HSE run on BaPbZr₂O₆ [R3] finished: computed band-gap energy = 4.9 eV
HSE run on LiBeSnPN₄ [Pc] finished: computed band-gap energy = 4.2 eV
HSEsol run on ScNb₃O₆ [P6₃22] finished: computed band-gap energy = 1.9 eV
r2SCAN+U run on cadmium metatitanate (CdTiO₃) [Pnma] finished: computed band-gap energy = 2.8 eV [expt.: band gap 2.8 eV (powder, diffuse reflectance)]
r2SCAN+rVV10 run on KNdCl4 [I41/amd] (remark: 4f levels left out) finished: computed band-gap energy = 4.3 eV
r²SCAN run on CaGe2S5 [Cmce] finished: computed band-gap energy = 2.3 eV
HSE06+D3 run on Zn₃RuI₈ [P6₃mc] finished: computed band-gap energy = 2.5 eV
revTPSS run on LaAl₃SiC₄ [C2/m] finished: computed band-gap energy = 0.1 eV
r2SCAN+rVV10 run on Na3As [P63/m] finished: computed band-gap energy = 0.0 eV
r²SCAN run on Sr₂TaO₃N [Imm2] finished: computed band-gap energy = 2.0 eV
r2SCAN+rVV10 run on aluminium orthophosphate (AlPO₄) [P-1] finished: computed band-gap energy = 6.2 eV [expt.: AlPO4 (phase not stated): optical gap 8.1 eV]
r²SCAN run on CuMg₈Zn₆AlSe₁₆ [I-42m] finished: computed band-gap energy = 1.4 eV